Simulation summary

Crystal	Space group	System	Method	Remark	Volume [Å3/atom]	expt.
NbTi2Sb	P4/mmm, No. 123	-	DFT (PBEsol)	-	17.6	-
In4SbSe3	I4/mmm, No. 139	(001)-plane biaxial strain: -0.5%	DFT (r2SCAN)	-	25.7	-
CuBaSb	P6_3/mmc, No. 194	(10-10)-plane biaxial strain: +1.5%	DFT (PBEsol)	-	28.6	-
Rb2SiF6	Fm-3m, No. 225	-	PET-MAD-S 1.6 (machine-learned potential)	-	16.5	-
MoVB2	Amm2, No. 38	-	SevenNet-0 (machine-learned potential)	-	9.8	-
coloradoite (HgTe)	-	(110)-plane biaxial strain: -2%	r²SCAN-L	-	35.7	unstrained HgTe (F-43m): volume 33.70 Å³/atom (diffraction)
Ti2Hf3S5Se5	Cm, No. 8	(010)-plane biaxial strain: -3%	r²SCAN+D3(BJ)	-	21.6	-
SbNiH6	R-3, No. 148	at 3 GPa	DFT (LDA)	-	8.0	-
AuHO	P-1, No. 2	-	rev-vdW-DF2	-	14.4	-
In	R-3m	-	SOGGA	-	25.1	In (I4/mmm): volume 25.49 Å³/atom (diffraction)
AgLi2IrH6	P-3m1	-	DFT (PBEsol)	-	10.3	-
Ga2Ru3B2	Cmmm, No. 65	+3.6% uniaxial deformation along [001]	hybrid DFT (HSE06)	-	11.3	-
BeCd5S3Te3	Cm, No. 8	(001)-plane biaxial strain: -2.4%	DFT (PBEsol)	-	26.2	-
Ag7Cu2	P-31m, No. 162	at 12 GPa	hybrid DFT (HSE06)	-	15.0	-
Pt3Cu2	R-3m	at 10 GPa	DFT (PBEsol)	-	13.2	-
WTi2Se6	P-31m	-	DFT (PBEsol)	-	20.9	-
Ni2CeP2	I4/mmm, No. 139	(100)-plane biaxial strain: +0.8%	DFT (r2SCAN)	-	14.6	-
Al2Zr5Si3	R-3m, No. 166	-	r²SCAN+D3(BJ)-ATM	-	20.7	-
HgZn7S7Se	P3m1	-	DFT (PBEsol)	-	20.3	-
Ni3MgLi2H9	P-3m1, No. 164	(0001)-plane biaxial strain: +3%	PET-OMat-S (machine-learned potential)	-	7.3	-
C2H6O2S	Cmcm	-	rVV10	doubtful: two programs disagree under rVV10	9.1	volume 9.22 Å³/atom (4 K, diffraction)
Au4ScCa3	P4/mmm, No. 123	(001)-plane biaxial strain: -4.5%	DFT (PBEsol)	-	20.9	-
Ni2Pt3Fe	P1, No. 1	atomic ordering with P1 symmetry	SevenNet-l3i5 (machine-learned potential)	-	13.7	-
Y3SiN	Pm-3m, No. 221	-	N12	-	19.6	-